Calculated properties

A neutral Ge-site vacancy (V_Ge) in AlTi4GeC2 [#187] (32-site supercell, all Δμ = 0 relative to the elemental phases) was studied in LDA (remark: doubtful: it includes the strain energy of another functional's geometry), where its formation energy equals 2.7 eV.

Within PBEsol, Ag5Au5Ba2 [#47] is found to have a formation energy of -0.3 eV/atom.

Within PET-OMat-S (machine-learned potential), TaSi2C3 [#36] is found to have a volume of 11 Å³/atom.

an AlAuTi(11-20) slab [#187] (d_slab = 8.7 Å) was studied in MS-B86bl, where its density of states within about 0.2 eV of the Fermi level equals 1.092 states/eV per atom.

Within HSE06, Fe4ZrSi2 [#136] (remark: doubtful: it includes the strain energy of another functional's geometry) is found to have a formation energy of -0.2 eV/atom.

an ordered LaSe0.8S0.2(110) slab [#139] (d_slab = 9.0 Å) was studied in r²SCAN, where its work function equals 2.2 eV.

An Y atom occupying a Sc lattice site (Y_Sc) (6-fold site) in Sc7Cl12 [#148] (1 out of 14) was studied in HSE06, where its substitution energy equals -0.3 eV.

Within HSE06, a Bi atom occupying a W lattice site (Bi_W) in triclinic copper(II) tungstate (1 out of 4) (remark: not the ground state; doubtful) is found to have a calculated widest gap near the Fermi level of 1.337 eV. In experiments on undoped CuWO4 (triclinic, wolframite-related, P-1), the band gap is 2.3 eV (300 K, optical absorption).

Within PBEsol, the (110) surface of VPd [Pnma] (7.9 Å film) is found to have a surface energy of 2.4 J/m2.

A (010) film of Sc6Au5Ag (about 7 Å thick ({110} on the underlying cubic axes)) was studied in r²SCAN, where its calculated band gap equals 0.0 eV.

Within SOGGA, a Cu3ScY2(101) slab [#123] (d_slab = 6.4 Å) (remark: doubtful: it includes the strain energy of another functional's geometry) is found to have a surface energy of 1.6 J/m2.

Within PBEsol, Al3Ga2Ti [#115] is found to have a volume of 16 Å³/atom.

Within HSE06, Co2Fe3 [#139] is found to have a density of states within about 0.2 eV of the Fermi level of 0.182 states/eV per atom, a spin polarisation near the Fermi level of 17.23 % and a largest spin moment on one atom of 3.247 μB.

TbC3O6H3 [#160] was studied in PBEsol, where its density of states within about 0.4 eV of the Fermi level equals 0.433 states/eV per atom, its spin polarisation near the Fermi level equals -100 % and its largest spin moment on one atom equals 5.869 μB. As measured, it has an ordered moment of 8.86 μB (for Tb, 1.5 K, neutron powder diffraction in a 3 T field).

Within r2SCAN+D3(BJ)-ATM, a neutral vanadium-on-Ag antisite defect (site 1 of 2) in Ag3Pd12V [#123] (32-site supercell, all Δμ = 0 relative to the elemental phases) (remark: doubtful: the cells may be in different spin or electronic states, so their differences needn't come from the stated change) is found to have a formation energy of -1.0 eV.

ordered Hf0.2Zr0.8Se2 [#12] was studied in optB88-vdW, where its calculated widest gap near the Fermi level equals 0.331 eV and its calculated gap between filled and empty levels equals 0.331 eV.

Within SevenNet-0 (machine-learned potential), TlSbTeO6 [#149] is found to have a bulk modulus of 49 GPa.

An As atom occupying a N lattice site (As_N) in InHf2N [#166] (1 out of 7) was studied in r²SCAN, where its lattice constant a equals 3.289 Å, its lattice constant c equals 22.40 Å, its mean distance from the doped site to its 6 nearest neighbours equals 2.499 Å and its change in volume per atom equals 4.365 %.

A neutral Ba-site vacancy (V_Ba) in Al4GaBa2Si3 [#115] (simulation box of 30 atoms) was studied in r²SCAN, where its density of states within about 0.4 eV of the Fermi level equals 0.271 states/eV per atom.

As substituting for Sb (site 3 of 3) in Ga3PSb2 [Pmm2] (1 in 8) was studied in r2SCAN0, where its calculated widest gap near the Fermi level equals 1.534 eV and its calculated gap between filled and empty levels equals 1.534 eV.

an AuKS3(001) slab [#15] (d_slab = 13.8 Å) was studied in AM05, where its ionization potential equals 4.6 eV.

CoNi2Ga3 [P4/mmm] was studied in PBEsol (remark: without LO-TO splitting), where its highest zone-center phonon equals 237 cm-1.

a ZnCsAs(11-20) slab [#187] (d_slab = 10.6 Å) was studied in r²SCAN, where its electron affinity equals 2.0 eV.

Within LDA (VWN), nickel diselenide [#164] is found to have a density of states within about 0.2 eV of the Fermi level of 0.482 states/eV per atom and a mean Fermi velocity of 5.002 10⁵ m/s.

a Ni3PtSi4(010) slab [#11] (d_slab = 5.1 Å) was studied in r2SCAN+rVV10 (remark: doubtful: it includes the strain energy of another functional's geometry), where its surface energy equals 2.1 J/m2.

Within HSE06, Cl substituting for O (next to 1 Hf and 2 Sn) in HfSn2GeO8 [P-4m2] (1 in 16) is found to have a calculated widest gap near the Fermi level of 2.420 eV and a calculated gap between filled and empty levels of 0.000 eV.

The (010) surface of Ga2AlNAs2 [Cm] (5.6 Å film) was studied in HSE06 (remark: doubtful: it includes the strain energy of another functional's geometry), where its surface energy equals 0.7 J/m2.

Within PBEsol, a CoHf3Ge2(001) slab [#62] (d_slab = 10.3 Å) is found to have a work function of 4.3 eV.

An In atom occupying an Al lattice site (In_Al) in AlCu4Y2Ge3 [#115] (1 out of 4) was studied in r²SCAN, where its substitution energy equals 0.7 eV.

K2TlPO4 [I-42m] was studied in MS0, where its volume equals 18 Å³/atom.

a Ru2Mo(0001) slab [#194] (d_slab = 13.0 Å) was studied in LDA, where its density of states within about 0.2 eV of the Fermi level equals 0.971 states/eV per atom.

The (110) surface of K2NiF6 [Fm-3m] (11.4 Å film) was studied in LDA, where its electron affinity equals 6.5 eV.